When Sc-doped wurtzite GaN with Sc on 41.7% of cation sites, filling adjacent (0001) planes one after another (Ga₂₈Sc₂₀N₄₈ supercell, cell shape and volume relaxed to zero stress) is calculated with r2SCAN+rVV10 (remark: this method missed its lab check), the high-frequency relative permittivity ε_∞ perpendicular to c is 5.92 and the ε∞ (E ∥ c) is 5.89.
We ran r2SCAN on Sc-site Cl at the commensurate Al₃Sc(111)/TaN(0001) heterointerface, with TaN in the WC structure type and Ta-terminated (interfacial solute density of one atom per 0.87 nm², 1:4 surface cells in coincidence at 0°, TaN side strained by -1.6% and -1.6%) (remark: not checked against measurements; an idealized interface, with no sites tried inside the TaN; the host has moments that may be an artifact; the conductor would break within itself first) and found that its fracture-surface segregation energy of a substitutional solute relative to bulk Al₃Sc, solute on the Al₃Sc side (negative if bound) is -3.29 eV.
When gaseous MoO2(OMe) (name: methoxodioxomolybdenum) is calculated with ωB97M-V without VV10//ωB97X-D3(BJ), the permanent electric dipole moment is 4.08 D.
When an O atom (of a hydroxyl; neighbours Ga at 2.07 Å (which has 5 O), In at 2.21 Å (6 O), In at 2.46 Å (5 O); H at 0.986 Å; 0.99 Å from the defect) at interstitial H (charge -1; as a hydroxyl; nearest metals Ga at 2.5 Å, In at 2.7 Å, Ga at 2.8 Å, In at 3.0 Å and Zn at 3.1 Å) in a-InGaZnO (In:Ga:Zn = 1:1:2) is calculated with LAK ΔSCF on r2SCAN geometries (remark: a learned potential made the glass; the structure isn't a minimum in HSE06; metals trap two of the electrons, and in HSE06 such forms are almost never as stable as charge +1; includes a lasting rearrangement of the glass; without the cell's charged background, about 0.2 eV higher per unit of positive charge), the oxygen 1s core-level binding energy minus its mean value in the film without defects is 1.43 eV.
When the reaction SiH2Cl2(g) → SiH2Cl* + Cl* (dissociative adsorption) at two bonded surface atoms (bare Ge and bare Ge) on H/Si(110) surface, H-covered everywhere but the reaction site (surface supercell of 1.25 nm²) is calculated with RPBE//r2SCAN+rVV10 (remark: not checked against measurements), the adsorption energy prior to reaction, negative for binding is 0.22 eV and the energy of reaction, from isolated reactants to product is -0.59 eV.
We ran HSE06 ΔSCF on r2SCAN+rVV10 geometries on a C atom (in C8H20MoN3; bonded to 3 H and C; one of 6 alike) of the adsorbed product of the step O-Mo(NtBu)2(NMe2)* + NH3 → O-Mo(NtBu)2(NH2)* + HNMe2 (earlier: Mo(NtBu)2(NMe2)2 binds at O-H and loses NMe2 as HNMe2) on α-cristobalite SiO2(101) with 4.9 single silanols per nm² (coverage 0.61 per nm²) (remark: its lab check passed, but had no case like this; the product may have lower forms) and found that its C 1s binding energy (referenced to the vacuum level of the adsorbate-free surface, calibrated to one measured line) is 290.22 eV.
We ran HSE06 on free-standing 2H-MoSe₂ monolayer with an O interstitial inside the layer (remark: the defect holds the carrier little better than the perfect sheet does; such values missed their lab check) and found that its (0/-1) CTL above the VBM is 2.13 eV, its (0/-1) CTL below the CBM is -0.16 eV and its ε(0/-1) vs. vacuum is -3.59 eV.
We ran PBEsol on CuAu3 (Pm-3m) and found that its a is 3.974 Å. In the lab, CuAu3 (Pm-3m) shows a = 3.98 Å (diffraction).
When atomic tungsten adsorbed on suspended monolayer 2H-WS₂ subjected to 2% equibiaxial tension is calculated with r2SCAN+rVV10 (remark: the same atoms are lower as another defect; not checked against measurements), the binding energy of the free neutral atom to the sheet (positive if bound) is 2.33 eV.
When cyclo[CH2CH2CH2CHCH] adsorbed on Si-terminated C49-TiSi2(021) (axes a < c < b) is calculated with rev-vdW-DF2, the ΔE_ZPE upon adsorption is 0.03 eV, the Bader charge on the adsorbate (net) is -1.15 e, the work function change upon adsorption at one adsorbate per 1.36 nm² is -0.55 eV and the harmonic ν_max of the adsorbate is 2995 cm-1.
When an isolated GaN(100) slab of 9 cation planes built from the B1 (Fm-3m) phase (adsorbate-free) is calculated with r2SCAN+rVV10 (remark: not checked against measurements), the average Bader charge per cation in cation layer 1 from each surface, both sides averaged is 1.67 e, the average Bader charge per cation in cation layer 2 from each surface, both sides averaged is 1.71 e, the average Bader charge per cation in cation layer 3 from each surface, both sides averaged is 1.74 e, the average Bader charge per cation in cation layer 4 from each surface, both sides averaged is 1.73 e and the average Bader charge per cation in cation layer 5 from each surface, both sides averaged is 1.74 e.
We ran LAK on r2SCAN geometries on an In atom (bonded to 6 O; 3.08 Å from the defect) at interstitial H (charge -1; as a hydroxyl; nearest metals In at 2.4 Å, In at 2.5 Å, In at 2.6 Å, Ga at 2.8 Å and In at 3.1 Å) in amorphous ternary oxide containing indium and gallium in a mole ratio of 2 to 1 (remark: such values missed their lab check, which had only other elements; a learned potential made the glass; the structure isn't a minimum in HSE06; it may ionize in a larger cell; metals trap two of the electrons, and in HSE06 such forms are almost never as stable as charge +1) and found that its ¹¹⁵In NMR quadrupolar coupling parameter C_Q is 233 MHz.
We ran optB88-vdW//r2SCAN+rVV10 on the reaction O-H* + MoCl5 → O-MoCl4* + HCl at a full inhibitor layer of butanethiol (bound by BuSH + OH* → C4H9S* + H2O; 3.1 per nm²) on non-crystalline Ta₂O₅ with 4.7 surface OH groups per square nanometer (supercell area of 1.27 nm²) (remark: not checked against measurements; one patch of a glass that a learned potential made; other bonds change too; the reference layer relaxed to a lower form; the slab has a lower form) and found that its ΔE, separated reactants → adsorbed products is -0.21 eV and its reaction energy from the separated reactants to the separated products is -0.02 eV.
We ran r2SCAN+rVV10 on a slab model of the monoclinic ZrO₂ (1̄11) surface (P21/c, free-standing, 6 cation layers) (bare, doped with 1 Ge for Zr per 44 Å² cell, dopants in the outermost cation layer) (remark: not checked against measurements) and found that its average effective coordination number of Ge is 4.8, its average Ge bond length is 1.854 Å, its ⟨q_Bader⟩ of Ge is 2.46 e and its mean bond-vector change far from the dopant atoms is 0.02 Å.
When SiH(NMe2)3 adsorbed on Ge(100)-(2×1), with one Cl on each dimer atom (coverage 0.78 per nm², intact) is calculated with r2SCAN+rVV10 (remark: the gap nearly closes, so it's sensitive to the cell and method), the Bader charge on the adsorbate (net, positive for electron loss) is 0.07 e and the shift in the local vacuum level above the surface upon adsorption is -0.13 eV.
When an O atom (bonded to 3 In; 3.13 Å from the defect) at an O vacancy (charge 0; the missing O was bonded to 4 In; nearest metals In at 2.0 Å, In at 2.0 Å, In at 2.4 Å, In at 2.7 Å and In at 4.0 Å) in amorphous In2O3 is calculated with r2SCAN (remark: not checked against measurements; a learned potential made the glass; it may ionize in a larger cell; with the core hole its sign may differ), the ΔE_B(O 1s, initial state) with respect to the pristine-film O average is -0.21 eV and the initial-state contribution to the O 1s binding energy shift, referenced to the same atom with no defect present is -0.01 eV.
We ran rev-vdW-DF2 on the reaction Al(iPr-amd)Cl2* → Al(iPr-amd)Cl* + Cl* on Al/Ni-terminated NiAl(110) (iPr-amd: N,N'-diisopropylacetamidinate) and found that its Al–Cl distance in the transition state, breaking bond is 3.10 Å, its magnitude of the TS imaginary frequency with the slab atoms held fixed is 31 cm-1, its net charge on the adsorbate at the saddle point (Bader partitioning) is -0.40 e and its zero-point energy contribution to the forward activation barrier is -0.03 eV.
When an undercoordinated Si atom (two bonds to Si, one to O, one dangling) near the boundary between the Si(001) substrate and its HfO₂-on-nitrided-SiO₂ dielectric (bottom interface Si(001)/SiO₂, no. 4, 0.4 Å on the Si side) is calculated with TASK (remark: one site in one model; one charge is only metastable; the same calculation in HSE06 failed its lab check), the +1/0 CTL with respect to the VBM of Si is -0.15 eV.
When the reaction Hf* + 4 F* + 2 Hacnac(g) → Hf vacancy + HfF2(acnac)2(g) + 2 HF(g) (acnac = 4-iminopent-2-en-2-olate) at a top Hf atom (originally bonded to already come out onto the surface, 6.3 Å from its site, and has 6 F) on fluorinated m-HfO₂(1̄11), F areal density 18.3 × 10¹⁴ cm⁻² (1.31 nm² cell of a rebuilt version of the surface) is calculated with rev-vdW-DF2//r2SCAN+rVV10 (remark: r2SCAN+rVV10 missed its lab check on which materials etch; the surface has many rebuilt forms, and lower ones may exist; the surface is metastable, as it has a lower form), the overall energy of reaction per atom etched is 2.19 eV.
We ran HSE06 on a fluorine–arsenic defect pair (F_C–As_Si) in 4H-SiC (P6₃mc) (lowest-energy configuration for each charge state) (remark: not checked against measurements) and found that its CTL (+1/0) referenced to the valence band edge, cell volume changed hydrostatically by -1.5% is 2.492 eV, its CTL (+1/0) referenced to the valence band edge, cell volume changed hydrostatically by +1.5% is 2.490 eV, its (+1/0) charge transition level above the VBM at -1% strain under uniaxial stress along [100], most favorable defect orientation is 2.216 eV and its (+1/0) charge transition level above the VBM at +1% strain under uniaxial stress along [100], most favorable defect orientation is 2.483 eV.
We ran rev-vdW-DF2//r2SCAN+rVV10 on the reaction Ru(chd)(CO)3 → Ru(chd)(CO)2* + CO* (Ru(chd)(CO)3 = tricarbonyl(1,3-cyclohexadiene)ruthenium) at a full inhibitor layer of bis(dimethylamino)dimethylsilane (bound by SiMe2(NMe2)2 → SiC6H17N2* + ½ H2; 1.9 per nm²), less one molecule per cell, on clean Ru(0001) (supercell area of 1.57 nm²) (remark: not checked against measurements) and found that its ΔE, separated reactants → adsorbed products is -3.40 eV.
When the reaction SiN* → N* + Si* on Si-terminated NbSi₂(101̄2) is calculated with harmonic transition-state theory on r2SCAN+rVV10//rev-vdW-DF2 (remark: the same calculation in rev-vdW-DF2 missed its lab check on barriers), the log10 of the forward rate coefficient in s⁻¹ at 200 °C is 1.3, the log10 of the forward rate coefficient in s⁻¹ at 300 °C is 3.3 and the log10 of the forward rate coefficient in s⁻¹ at 400 °C is 4.7.
We ran HSE06 on a vacant oxygen site (Vac_O) in periclase (MgO) (charge +1, spin 1/2, about Oh symmetry, nucleus: O with 6 Mg at 2.10 to 2.11 Å, 3.57 Å from the atom with the most spin, mean of 24 alike) and found that its isotropic hyperfine parameter a for ¹⁷O is -0.77 MHz, its anisotropic part b of the ¹⁷O hyperfine interaction (A∥ = a_iso + 2b) is -0.10 MHz, its ¹⁷O nuclear quadrupole coupling e²Qq/h is -0.04 MHz and its spin-up minus spin-down electron count in the atom's Voronoi cell is 0.000 electrons.
We ran CCSD(T)//ωB97X-D3(BJ) on the gas-phase dissociative ionization e⁻ + Ta(NEt2) → Ta + NEt2⁺ (rearranged) + 2 e⁻ (remark: not checked against measurements; an atom's spin-orbit lowering may be too small) and found that its thermochemical reaction threshold ΔE(0 K) is 8.65 eV.
When a Ga atom (neighbours O at 1.86, 1.87, 1.88 and 1.88 Å; nearest metal Ga at 2.68 Å; 2.51 Å from the defect) at an O vacancy (charge +2; the missing O was bonded to 2 Ga and 1 Zn; nearest metals Ga at 2.5 Å, Ga at 2.9 Å, Zn at 3.0 Å, Ga at 3.6 Å and In at 3.8 Å) in amorphous InGaZnO4 of low density (4.75 g/cm³) is calculated with r2SCAN (remark: not checked against measurements; a learned potential made the glass; without the cell's charged background, about 0.2 eV higher per unit of positive charge; with the core hole its sign may differ), the ΔE_B(Ga 1s, initial state) with respect to the pristine-film Ga average is 0.71 eV and the initial-state contribution to the Ga 1s binding energy shift, referenced to the same atom with no defect present is 1.04 eV.
When the reaction SiH3SiH2* → SiH3* + SiH2* on Si-terminated PtSi(011) (axes b < a < c) is calculated with RPBE//rev-vdW-DF2 (remark: not checked against measurements), the energy change of the surface reaction, each species adsorbed on its own is -0.27 eV.
We ran HSE06-D3//r2SCAN+rVV10 on pyrrole adsorbed on amorphous Al2O3 with 7.2 OH per nm² (coverage 0.90 × 10¹⁴ cm⁻², molecular state) (remark: not checked against measurements; one small patch, and a learned potential made the glass; the surface is metastable, as it has a lower form; a bond of the surface opens) and found that its adsorption energy (negative if bound) is -1.08 eV.
When a gain peak (mostly the Mo-N stretch of N bonded to Mo and Si) in the infrared difference spectrum (after less before, reacting groups only, field normal to the surface, 20 cm-1 line width) of the step N-H* + MoCl5 → N-MoCl4* + HCl on β-Si3N4(0001) with 6.0 NH2 and 6.0 NH per nm² (1.5 nm² cell) is calculated with r2SCAN+rVV10 (remark: such values missed their lab check in r2SCAN+rVV10; the product may have lower forms), the band position (harmonic approximation) is 1087 cm-1.
We ran rev-vdW-DF2 on solid Hf(C14H24N)(C7H7) (C14H24N has SMILES Cc1c(C(C)(C)C)[n-]c(C(C)(C)C)c1C, C7H7 has SMILES C1=CC=C[CH-]C=C1) (molecular crystal, space group P212121, 4 formula units per primitive cell, hypothetical packing copied from the Zr analogue) (remark: this method missed its lab check on differences between like compounds; this functional's sublimation energies depend on the pseudopotentials) and found that its static sublimation energy without vibrational contributions is 129.3 kJ mol⁻¹, its sublimation enthalpy at 298 K, estimated as the static lattice energy magnitude minus 2RT is 124.4 kJ mol⁻¹, its energy required to separate the crystal into isolated molecules frozen at their crystal geometry is 132.7 kJ mol⁻¹ and its ΔE_intra (crystal conformation → relaxed gas-phase conformation) is -3.4 kJ mol⁻¹.
When dissociation of adsorbed IrCl₂ into adsorbed IrCl and an adsorbed Cl atom on Si-terminated IrSi(011) (axes b < a < c) is calculated with optB88-vdW//rev-vdW-DF2 (remark: this method puts whole depositions too far uphill), the energy change of the surface reaction, each species adsorbed on its own is -0.61 eV.
When a vacancy–carbon defect pair (Vac_N–C_N) in cubic BN (F4̄3m) (charge +2, atom: N with 4 B at 1.47 to 1.64 Å, 2.5 Å from the defect) is calculated with HSE06 ΔSCF on r2SCAN geometries (remark: such values missed their lab check), the N 1s binding energy shift with respect to the pristine bulk is 1.71 eV.
We ran RPBE on r2SCAN geometries on Zn solute in cubic hafnium nitride (HfN) (Fm3̄m) (chemical potentials bounded by the elemental phases or spontaneous vacancy formation, competing compounds not considered) (remark: the same calculation in r2SCAN missed its lab check) and found that its Hf-rich equilibrium activation enthalpy of diffusion via V_Hf, with its most stable site as the zero of energy is 4.18 eV, its activation energy for N-vacancy-mediated diffusion at equilibrium under Hf-rich conditions, referenced to the most stable site is 3.88 eV, its activation energy for Hf-vacancy-mediated diffusion at equilibrium under N-rich conditions, referenced to the most stable site is 3.42 eV and its N-rich equilibrium activation enthalpy of diffusion via V_N, with its most stable site as the zero of energy is 6.18 eV.